Computed values

According to revPBE+D3, Ta2K3AsS11 (#9) has a calculated smallest valence-to-conduction band separation at the same k-point of 1.86 eV. Measurements on it find an optical gap of 2.21 eV (powder, electronic absorption spectroscopy).
At the G₀W₀@HSE06 level, chalcopyrite silver aluminium selenide (r2SCAN-optimized structure) shows a calculated smallest valence-to-conduction band separation at the same k-point of 2.84 eV. When it is measured, the band gap is 2.7 eV (powder, diffuse reflectance).
According to G₀W₀@r2SCAN, orpiment (arsenic(III) sulfide) (r2SCAN+rVV10 optimized structure) has a calculated smallest valence-to-conduction band separation at the same k-point of 3.26 eV. When As2S3 (phase not stated) is measured, the smallest direct gap is 2.8 eV (single crystal, absorption).
According to optB86b-vdW, Al2W3O12 (Pbcn) has a calculated smallest valence-to-conduction band separation at the same k-point of 4.54 eV.
According to revPBE+D3, cadmium ferrite (CdFe2O4) has a calculated smallest valence-to-conduction band separation at the same k-point of 0.61 eV. When CdFe2O4 (alloy, Fd-3m) is measured, the smallest direct gap is 2.1 eV (film, 130 nm, optical absorption).
At the PBEsol level, CdTmCsTe3 (#63) (remark: 4f levels left out) shows a calculated smallest valence-to-conduction band separation at the same k-point of 1.40 eV. Measurements on it find a band gap of 2.01 eV (orthorhombic).
At the G₀W₀@r2SCAN+U level, inverse spinel magnesium ferrite (#74) (r2SCAN+U relaxed structure) shows a calculated smallest valence-to-conduction band separation at the same k-point of 3.58 eV.
At the HSE06, corrected for spin-orbit coupling level, demicheleite-(I) (bismuth sulfoiodide) (remark: it relaxed far from the starting structure) shows a calculated smallest valence-to-conduction band separation at the same k-point of 1.81 eV. Experiment gives BiSI (Pnma) a smallest direct gap of 1.63 eV (room-temperature photoluminescence peak).
According to PBE, monoclinic gallium telluride has a calculated smallest valence-to-conduction band separation at the same k-point of 1.25 eV. When it is measured, the band gap is 1.8 eV (0 K).
According to r2SCAN+D3, VAlTe2O8 (#14) has a calculated smallest valence-to-conduction band separation at the same k-point of 2.99 eV. Measurements on it find a band gap of 2.9 eV (UV-vis diffuse reflectance).
According to HSEsol, chalcopyrite CdGeP2 (I-42d) has a calculated smallest valence-to-conduction band separation at the same k-point of 1.77 eV. Measurements on CdGeP2 (I-42d) find a band gap of 1.8 eV (0 K).
At the HSE06+D3 level, wolframite InTaO4 (P2/c) shows a calculated smallest valence-to-conduction band separation at the same k-point of 5.63 eV.
According to DD-r2SCANH with spin-orbit coupling, copper(I) thiocyanate (CuSCN) (#61) (r2SCAN-optimized structure) has a calculated smallest valence-to-conduction band separation at the same k-point of 4.31 eV. Experiment gives CuSCN (rhombohedral beta-CuSCN, R3m) a smallest direct gap of 3.84 eV (film, UV-vis absorption).
At the r2SCAN+D4 level, NbI5 (P-1) shows a calculated smallest valence-to-conduction band separation at the same k-point of 1.05 eV.
At the r2SCAN0 level, tungsten tetrachloride (WCl4) (#12) shows a calculated smallest valence-to-conduction band separation at the same k-point of 2.29 eV.
At the LAK level, NaCl-type lutetium nitride (r2SCAN-optimized structure) shows a calculated smallest valence-to-conduction band separation at the same k-point of 1.13 eV. Experimentally, it has a smallest direct gap of 1.6 eV (optical interband edge).